Simulation summary

At the HSE06+D3 level, C4H12F4O2Se2Sn2 in P-1 (under uniaxial strain of -2.4% in the [100] direction) (remark: doubtful: the cell may not be fully relaxed) shows a hole mass (harmonic mean over directions) of 2.397 m_e, an energy relative to the unstrained cell of 0.355 meV/atom and a uniaxial stress, positive in tension of -0.299 GPa. At the PET-OMat-S (machine-learned potential) level, Ba4CuAuBi2 in P4/mmm shows a formation energy of -0.66 eV/atom. At the DFT-r2SCAN level, Cr2FeScO6 in R3 (remark: not the ground state) shows a net magnetic moment of 1.10 μB/atom. At the DFT-r2SCAN level, InAl2Ru12 in I4/m (remark: doubtful: the average over energy may be far from the value at the Fermi level itself, and can even change the other way) shows a density of states within about 0.4 eV of the Fermi level of 1.116 states/eV per atom. According to DFT-PBEsol, Rb3SbTe4 in I-43m has a Young's modulus (Hill average) of 13.61 GPa, a Poisson's ratio (Hill average) of 0.354, a longitudinal speed of sound in a polycrystal of 2.177 km/s, a transverse speed of sound in a polycrystal of 1.035 km/s and an elastic Debye temperature of 101.9 K. At the DFT-HSE06 level, wurtzite-derived Mg2PN3 ((100) plane strained biaxially by -2.4%) shows a volume of 10.4 Å³/atom. Experimentally, unstrained Mg2PN3 (Cmc21) has a volume of 10.87 Å³/atom (diffraction). At the rigid-ion Morse (force field) level, X2-scandium oxyorthosilicate ((001) plane strained biaxially by +0.75%) shows a volume of 12.2 Å³/atom. At the DFT-HSE06 level, BiIn5Au6 in R32 (+4.5% uniaxial deformation along [1-100], cell otherwise fixed) shows a computed band gap of 0.00 eV. According to PET-MAD-S 1.6 (machine-learned potential), Ag6SrAs2 in P4/mmm (pressurized to 6 GPa) has a volume of 18.6 Å³/atom. According to BEEF-vdW, CuAlCaS3 in Cmcm has a formation energy of -1.15 eV/atom. According to SevenNet-l3i5 (machine-learned potential), Ti8MnWCo2 in C2/m (+1.5% shear strain between [100] and [010]) has an energy relative to the unstrained cell of 0.458 meV/atom and a shear stress of 0.659 GPa. At the SOGGA level, ordered Si2.5Ge1.5C in Cm (pressurized to 9 GPa) shows a density of states within about 0.2 eV of the Fermi level of 0.087 states/eV per atom. According to DFT-PBEsol, PdZrSc2 in P4/mmm ((001) plane strained biaxially by -1%) has a mean Fermi velocity of 2.979 10⁵ m/s, an energy relative to the unstrained cell of 1.616 meV/atom and a mean in-plane stress, positive in tension of -1.399 GPa. According to DFT-HSE06, Cu3Co in Pm-3m (tetrahedral spin order) has a computed band gap of 0.00 eV. According to DFT (LDA), AlAu2 in P63/mmc has a volume of 16.0 Å³/atom. At the r²SCAN+rVV10 level, orthorhombic KCNS (remark: doubtful: it includes the strain energy of another functional's geometry) shows a formation energy of -0.60 eV/atom. Experiment gives it a formation enthalpy of -203 kJ/mol (298 K). At the OFR2 level, VReS4 in R3m shows a computed band gap of 0.00 eV. According to DFT-PBEsol, IrRu3WSi5 in P4mm has a formation energy of -0.50 eV/atom. At the HSEsol level, SrPtO3 in Imma shows a computed band gap of 1.39 eV. According to DFT-HSE06, NbBiCa2O6 in C2/m (under uniaxial strain of -1% in the [010] direction) has a mean electron effective mass of 0.48 m_e. At the DFT (LDA) level, ScPTe in P4/nmm (in the ScAsTe lattice) shows a density of states within about 0.2 eV of the Fermi level of 0.389 states/eV per atom. According to DFT-r2SCAN, Ti3VCrN5 in R3m (-1% biaxial strain in the (0001) plane) (remark: doubtful) has an energy relative to the unstrained cell of 3.168 meV/atom and a mean in-plane stress, positive in tension of -5.775 GPa. According to DFT-r2SCAN, perovskite BiSrO3 ((010) plane strained biaxially by +1.5%) has a volume of 15.8 Å³/atom. When unstrained BiSrO3 (P21/c) is measured, the volume is 15.38 Å³/atom (diffraction). At the DFT-r2SCAN level, pseudobrookite TiGa2O5 shows a lattice constant a of 3.639 Å, a lattice constant b of 9.820 Å, a lattice constant c of 9.991 Å, a density of 4.973 g/cm³ and a mean distance to the nearest neighbour of 1.890 Å.